DFT results

[GW (G₀W₀@PBEsol)] ZrSiC2 [P63mc], +3% biaxial strain in the (0001) plane: calculated band gap = 1.31 eV
[revPBE] Ag2Cu3AuSn2 [Pm, #6], under biaxial strain of +0.5% in the (001) plane: calculated band gap = 0.00 eV
[GGA-PBE] hexagonal copper monoselenide, initial space group P63/mmc: calculated band gap = 0.00 eV
[HSE] Li3TaO4 [Pmn21], +1% uniaxial strain along [001]: calculated band gap = 7.03 eV; vs experiment: unstrained Li3TaO4 (alloy, Fm-3m): band gap 4.65 eV
[PBE+D3(BJ)] W3MoS8 [Pmm2, #25], under biaxial strain of -1.5% in the (010) plane: calculated band gap = 0.85 eV; vs experiment: Mo0.25W0.75S2 (alloy, P63/mmc): optical gap 1.9 eV (1 layer, reflectance contrast at room temperature)
[GGA-PBE] potassium tetrafluoroaurate [I4/mcm, #140]: calculated band gap = 2.37 eV
[r²SCAN] W2Se3S, two-dimensional crystal, isotropic in-plane strain of +1.2%: calculated band gap = 1.55 eV
[LDA] Na2Al2SiAs [P4mm]: calculated band gap = 0.00 eV